[PET-OMat-S (machine-learned potential)] AlIn2NSb2 (space group #156): average volume per atom = 26.7 Å³/atom
[PBEsol] CSi3 (space group #156): average volume per atom = 14.5 Å³/atom
[MACE-MPA-0 (machine-learned potential)] GdAlO3 (space group C2/m): average volume per atom = 13.3 Å³/atom [experiment: GdAlO3 (Pnma): volume 10.38 Å³/atom (295 K, diffraction)]
[SevenNet-0 (machine-learned potential)] Hg2MnReO6 (space group Fm-3m) (remark: not the ground state): average volume per atom = 13.4 Å³/atom